[r²SCAN] LaScInN3 (I4mm): conduction-band effective mass = 0.21 m_e
[HSE03] HfNiGe (F-43m), -1.2% biaxial strain in the (001) plane (remark: doubtful: the run may have ended in a false, metastable or unconverged electronic or spin state): computed band-gap energy = 0.6 eV
[MACE-MPA-0 (machine-learned potential)] BaGa2H2 (P-3m1): frequency of the lowest Γ-point optical mode (negative values denote imaginary frequencies) = 85.40 cm-1
[rSCAN] 3C-carborundum (F-43m), +0.8% uniaxial deformation along [110]: volume = 10 Å^3/atom; vs observed: unstrained SiC (F-43m): volume = 10.35 Å³/atom (diffraction)
[PET-OMAD-S (machine-learned potential)] CaBe2N2 (I4/mcm): volume = 10 Å^3/atom; vs observed: volume = 10.64 Å³/atom (diffraction)
[PBEsol] TiRh3 (Pm-3m): cell length a = 3.799 angstrom, density ρ = 10.80 g/cm^3, average nearest-neighbor distance = 2.686 angstrom, average nearest-neighbor distance around Ti (CN = 12) = 2.686 angstrom; vs observed: a = 3.822 Å (Cu3Au type), density = 10.51 g/cm³
[PET-OMAD-S (machine-learned potential)] AlB2-type niobium diboride (P6/mmm): VRH shear modulus G = 184.1 GPa, Young's modulus (Voigt–Reuss–Hill average) = 444.4 GPa, elastic modulus C11 = 523.2 GPa, elastic modulus C12 = 99.28 GPa, elastic modulus C13 = 175.4 GPa, elastic modulus C33 = 344.3 GPa; vs observed: Young's modulus = 637 GPa (ε, AlB2 type)
[HSE06] B3N2As (I-4m2), -1.6% isotropic strain within the (001) plane: computed direct gap Eg,dir = 1.794 eV
[PBEsol] osbornite (titanium(III) nitride): cell length a = 4.204 angstrom, density ρ = 5.532 g/cm^3, average nearest-neighbor distance = 2.102 angstrom, shortest N nearest-neighbour distance = 2.102 angstrom, distance from N to its farthest first-shell neighbor = 2.102 angstrom; vs observed: a = 4.239 Å (293 K), density = 5.4 g/cm³ (cubic, 293 K)
[revPBE] w-boron nitride: volume = 6 Å^3/atom; vs observed: BN (F-43m): volume = 5.91 Å³/atom (diffraction)
[RPBE] β-trilithium nitride (P6_3/mmc): volume = 9 Å^3/atom; vs observed: Li3N (P6/mmm): volume = 11.36 Å³/atom (diffraction)
[SevenNet-0 (machine-learned potential)] TaSiC2 (P-4m2): VRH shear modulus G = 50.49 GPa, Young's modulus (Voigt–Reuss–Hill average) = 136.5 GPa, elastic modulus C11 = 266.2 GPa, elastic modulus C12 = 63.29 GPa, elastic modulus C13 = 129.2 GPa, elastic modulus C33 = 209.6 GPa
[PBEsol] GaAlBAs3 (P3m1), +3% isotropic strain within the (11-20) plane (remark: without LO-TO splitting): highest Γ-point phonon frequency = 583 cm-1
[PBEsol] Zr2Ni (I4/mcm), -1.2% uniaxial deformation along [100]: room-temperature resistivity = 64 uOhm cm
[GW (G0W0 from PBE)] vacancy-ordered double perovskite rubidium hexachlorostannate(IV) (Fm-3m): computed band-gap energy = 5.1 eV; vs observed: optical gap = 4.42 eV (powder, diffuse reflectance)
[PET-OMAD-S (machine-learned potential)] ordered Cs0.25Rb0.75Br (Pm-3m): transverse elastic wave velocity in the polycrystal = 1.374 km/s, ΘD (elastic) = 131.4 K